ScTiO (space group P4/nmm); HSE06; volume per atom 13.2 Å3/atom
TaMo3CN (space group Cm); r2SCAN; DOS near E_F (about ±0.2 eV) 0.516 states/eV per atom; orientationally averaged unscreened plasma frequency 4.689 eV; mean ρ_0 × λ over crystal directions 10.56 10⁻¹⁶ Ω m²
BeTe4Zn3 (space group No. 121), under biaxial strain of +1% in the (001) plane; PET-OMAD-S+D3(BJ) (machine-learned potential); volume per atom 25.6 Å3/atom
tellurium(VI) oxide (space group No. 182); HSE06 (remark: doubtful: it includes the strain energy of another functional's geometry); E_form -0.77 eV per atom [experimental value: TeO3 (R-3c): formation enthalpy = -348 kJ/mol (298 K)]
KRbSe (space group No. 131); PBEsol; Debye temperature from elastic constants 157.1 K
Al3As2GaSb2 (space group No. 25); r2SCAN (remark: doubtful); mean clamped-ion dielectric constant 10.34; directionally averaged long-wavelength refractive index 3.215
Li5NbO5 (space group No. 12); HSE06; a 9.681 Å; unit-cell edge length b 3.993 Å; c-axis lattice parameter 5.774 Å; density 3.264 g/cm³; average distance from each atom to its closest neighbor 1.952 Å; cell angle beta (conventional cell) 108.8 deg
Hg4MgSe4Te2Zn (space group No. 21); vdW-DF-cx; E_form -0.42 eV per atom
Ga3AlNAs3 (space group Pmm2), on the lattice of Ga3AlNP3; PET-MAD-S 1.6 (machine-learned potential) (remark: without LO-TO splitting); highest phonon wavenumber at q = 0 (without LO–TO splitting) 515 cm^-1
MoRuW (space group No. 129); PBEsol; stiffness matrix element C33 325.3 GPa; stiffness matrix element C44 111.5 GPa; orientationally averaged unscreened plasma frequency 4.414 eV; free-carrier plasma energy in the ab plane 4.863 eV; c-axis Drude plasma frequency 3.340 eV; mean ρ_0 × λ over crystal directions 10.77 10⁻¹⁶ Ω m²
TiNbAl (space group P63/mmc), +3.6% shear strain between [11-20] and [1-100]; OFR2; DOS near E_F (about ±0.2 eV) 0.454 states/eV per atom; energy relative to the unstrained structure 5.560 meV atom⁻¹; tangential stress 2.979 GPa
AlGaN2 (space group No. 129), (4,4) superlattice; DSH; calculated energy band gap 3.51 eV
Be2HgS4Zn (space group No. 111); r2SCAN; wavenumber of the lowest-lying optical phonon at the Brillouin zone centre (negative if imaginary) 67.48 cm^-1
BaPtSe6 (space group No. 2); PBEsol+SOC (remark: doubtful: it includes the strain energy of another functional's geometry); E_form -0.52 eV per atom
molybdenum diphosphide (space group No. 12); PET-OMAD-S (machine-learned potential); bulk modulus K 179 GPa [experimental value: MoP2 (Cmc21): bulk modulus = 238 GPa (equation-of-state fit to compression data)]
Ca3Al2Te6 (space group R3); HSE06; calculated minimum direct band gap 1.513 eV
GeTiO4 (space group Cmmm), on the lattice of GeSiO4; HSEsol; calculated energy band gap 3.14 eV
CaSn2SrTe4 (space group No. 10); r2SCAN; a 7.931 Å; unit-cell edge length b 4.577 Å; c-axis lattice parameter 7.989 Å; density 5.312 g/cm³; average distance from each atom to its closest neighbor 3.219 Å; cell angle beta (conventional cell) 109.3 deg
CuNa2S4Ta (space group No. 121); PBEsol; stiffness matrix element C44 -4.26 GPa
Au6Ga3Nb2Ta (space group No. 65); PBEsol; E_form -0.15 eV per atom
GaMgS4Sc (space group No. 74); DD-RSH-CAM; calculated energy band gap 1.79 eV
AsBIn3P3 (space group No. 160); PBEsol; wavenumber of the lowest-lying optical phonon at the Brillouin zone centre (negative if imaginary) 36.93 cm^-1
AlLaSSe (space group No. 6), under biaxial strain of -0.8% in the (001) plane; PBEsol (remark: doubtful: the gap is so narrow that the bands may be crossed or inverted); calculated minimum direct band gap 0.735 eV
C3Ge2Si5 (space group No. 119), under biaxial strain of +0.8% in the (001) plane; HISS; DOS near E_F (about ±0.2 eV) 0.063 states/eV per atom; mean in-plane stress σ_∥ (positive = tensile) 2.533 GPa